Task: estimate the PET-OMat-S (machine-learned potential) result for SnMnPAs [I2<sub>1</sub>2<sub>1</sub>2<sub>1</sub>] (remark: not the ground state; doubtful: it relaxed to a cell whose proportions differ from the given one's by over 8%).
Answer: Voigt–Reuss–Hill shear modulus 14.64 GPa, Young's modulus E in the Hill approximation 40.45 GPa, Poisson's ratio (Hill) 0.382, polycrystalline P-wave velocity 4.100 km s⁻¹, aggregate shear-wave velocity V<sub>S</sub> 1.793 km s⁻¹ and elastic Debye temperature θ<sub>D</sub> 204.8 K

Q: What does r2SCAN meta-GGA give for GaHf<sub>6</sub>Si [P-6m2]?
A: The near-Fermi-level density of states (DOS, window half-width ≈ 0.2 eV) is 0.452 states/eV per atom.

Task: estimate the r2SCAN meta-GGA result for ZrRuFeSi [F-43m].
Answer: volume 14 A^3/atom

Q: What does DFT (PBEsol) give for Zn2Si2PSb2As [P1]?
A: The calculated energy gap is 0.3 eV.

Q: What does DFT (PBEsol) give for Au<sub>2</sub>Li<sub>2</sub>SeS [C2/m] ((010) plane strained biaxially by -0.5%)?
A: The strain energy is 0.165 meV/atom and the average in-plane stress (tensile positive) is -0.191 GPa.

Q: What does PET-OMat-S+D3(BJ) (machine-learned potential) give for C<sub>23</sub>H<sub>11</sub>F<sub>5</sub>O<sub>2</sub>S<sub>2</sub> [P-1] (external pressure of 1 GPa) (remark: without LO-TO splitting)?
A: The highest phonon wavenumber at q = 0 (without LO–TO splitting) is 3226 cm-1.

Task: estimate the HSE06 hybrid DFT result for V<sub>4</sub>N [Pm-3m] ((110) plane strained biaxially by -0.5%).
Answer: calculated energy gap 0.0 eV

Task: estimate the rVV10 result for SnHg<sub>4</sub>S<sub>4</sub>Te [R3m] (at the lattice parameters of Pb<sub>4</sub>SnS<sub>4</sub>Te) (remark: doubtful).
Answer: near-Fermi-level density of states (DOS, window half-width ≈ 0.2 eV) 0.293 states/eV per atom

Task: estimate the r2SCAN meta-GGA result for Sn<sub>6</sub>SSe<sub>4</sub>Te [P3m1] (remark: doubtful).
Answer: unit-cell parameter c 21.43 Å

Task: estimate the HSE06 hybrid DFT result for Sr2CaO2I2 [C2/m].
Answer: calculated energy gap 4.5 eV

Task: estimate the TASK result for NbSr<sub>3</sub>N<sub>3</sub> [Cmcm].
Answer: electron effective mass 0.83 mₑ

Q: What does WC give for In<sub>9</sub>AgNi<sub>5</sub> [P31m]?
A: The near-Fermi-level density of states (DOS, window half-width ≈ 0.4 eV) is 0.315 states/eV per atom.

Q: What does r2SCAN meta-GGA give for Cu<sub>2</sub>Ta [Fd-3m] (biaxially strained by +1.6% in the (110) plane, cell otherwise fixed) (remark: doubtful)?
A: The strain energy is 8.359 meV/atom.

Task: estimate the DFT (PBEsol) result for La<sub>2</sub>SrTe<sub>2</sub>F<sub>4</sub> [I4/mmm].
Answer: D<sub>calc</sub> 6.279 g/cc, mean nearest-neighbour distance 2.689 Å, cell length a 4.188 Å, unit-cell parameter c 21.00 Å and mean distance between the tellurium site and the 9 closest atoms 3.356 Å

Task: estimate the HSE03 result for Ga<sub>2</sub>In<sub>2</sub>PAs<sub>3</sub> [Cc] (P1-ordered, unlike-pair fraction 58%) (remark: doubtful: it includes the strain energy of another functional's geometry).
Answer: energy difference ΔE with respect to the Cmm2 ordered configuration 5.595 meV/atom

Task: estimate the HSE06 hybrid DFT result for Nb<sub>6</sub>PbSe<sub>16</sub> [Amm2] (remark: doubtful: it includes the strain energy of another functional's geometry).
Answer: E<sub>f</sub> -0.5 eV atom⁻¹

Q: What does DFT (PBEsol) give for GaNiMg<sub>2</sub>O<sub>6</sub> [R3] ((0001) plane strained biaxially by -1%)?
A: The near-Fermi-level density of states (DOS, window half-width ≈ 0.2 eV) is 0.602 states/eV per atom, the electron spin polarization in an energy window around E<sub>F</sub> is -67.98 %, the maximum local spin moment is 0.237 Bohr magnetons, the strain energy is 2.127 meV/atom and the average in-plane stress (tensile positive) is -3.153 GPa.

Task: estimate the N12 result for SrRu2O6 [P-31m] (+1.5% biaxial strain in the (11-20) plane, other dimensions held).
Answer: strain energy 3.344 meV/atom and average in-plane stress (tensile positive) 3.041 GPa

Task: estimate the HSE06 hybrid DFT result for Nb<sub>2</sub>La<sub>5</sub>O<sub>12</sub> [C2/m] (remark: doubtful: it includes the strain energy of another functional's geometry).
Answer: E<sub>f</sub> -3.4 eV atom⁻¹

When FePt3 (Pm-3m) at ambient pressure is measured, the volume is 14.42 Å³/atom (diffraction).
Q: What does MACE-MPA-0 (machine-learned potential) give for L12 FePt3 [Pm-3m] (at 10 GPa) (remark: not the ground state)?
A: The volume is 14 A^3/atom.

Q: What does HSE06 hybrid DFT give for BiKSTe [Cm]?
A: The E<sub>f</sub> is -0.7 eV atom⁻¹.

Q: What does TM give for TaMnCoRh [I-4m2]?
A: The calculated energy gap is 0.0 eV.

As measured, unstrained PbO (litharge (α, tetragonal), P4/nmm) has a band gap of 1.9 eV.
Task: estimate the LDA (VWN) result for tetragonal lead(II) oxide (-1% axial strain in the [110] direction).
Answer: calculated energy gap 1.1 eV

Task: estimate the HSE06 hybrid DFT result for HfN [P63/mmc] (-1.5% uniaxial strain along [0001]).
Answer: near-Fermi-level density of states (DOS, window half-width ≈ 0.2 eV) 0.190 states/eV per atom, strain energy 4.682 meV/atom and axial stress under uniaxial loading (tensile positive) -8.743 GPa